Compound & Space group & Case & Method & Remark & Result & experiment \\
\hline
C4H5N3O2 & P1 & pressure: 4 GPa & PBEsol+D3(BJ) & - & volume 7.7 Å³/atom & C4H5N3O2 (P1) at ambient pressure: volume = 9.69 Å³/atom (105 K, diffraction) \\
TaNbPdS6 & Cm & - & MS-B86bl & doubtful: it includes the strain energy of another functional's geometry & formation energy -0.75 eV/atom & - \\
GaAlPAs & P3m1 & +3% biaxial strain parallel to (0001), zero out-of-plane strain & WC & - & hole mass (harmonic mean over directions) 0.180 m_e; energy relative to the unstrained cell 22.24 meV/atom; mean in-plane stress, positive in tension 5.093 GPa & - \\
Cs2PbTe2 & Ibam & +1.2% biaxial strain in the (001) plane & HSE06 & - & longest distance from Te to its first shell of neighbours 3.159 Å; strain normal to the (001) plane -0.815 % & - \\
wurtzite zinc telluride & - & - & AM05 & - & volume 28.3 Å³/atom & volume = 27.59 Å³/atom (diffraction) \\
CsVCl6 & F-43m & - & PBEsol & - & volume 31.7 Å³/atom & - \\
Sr4N2BrI & R-3m & - & PBEsol & - & volume 25.0 Å³/atom & - \\
C18H10Cl2O2Se2 & P-1 & - & rVV10 & doubtful & hole mass (harmonic mean over directions) 4.808 m_e & - \\
Nb2MoAu2 & I4/mmm & - & MS-PBEl & - & density of states within about 0.2 eV of the Fermi level 0.532 states/eV per atom & - \\
MgLu2O4 & Cmce & - & PBEsol & - & volume 11.8 Å³/atom & - \\
CoNiAgCu & Pmm2 & - & PBEsol & - & magnetocrystalline anisotropy (positive for an easy axis) 0.062 meV/atom; magnetocrystalline anisotropy per volume (positive for an easy axis) 0.815 MJ/m³; orbital moment of the most magnetic element 0.120 μB; Poisson's ratio (Hill average) 0.349; longitudinal speed of sound in a polycrystal 5.037 km/s; transverse speed of sound in a polycrystal 2.425 km/s & - \\
W2IrRh3Al2 & Fmm2 & - & AM05 & - & density of states within about 0.4 eV of the Fermi level 0.353 states/eV per atom & - \\
Cs4Pd2Te3Se & Cmc2_1 & ordered, space group Cm, 50% unlike pairs & MACE-MPA-0 (machine-learned potential) & - & volume 38.2 Å³/atom & - \\
HfSi2O6 & C222 & pressure: 10 GPa & PBEsol & - & computed band gap 4.81 eV & - \\
Sc2MnCdC & P4/mmm & - & LDA & not the ground state; doubtful & bulk modulus 142 GPa & - \\
μ-Nb6Co7 & R-3m & +1% strain applied along the [0001] axis & PBEsol & doubtful & largest spin moment on one atom 0.233 μB & - \\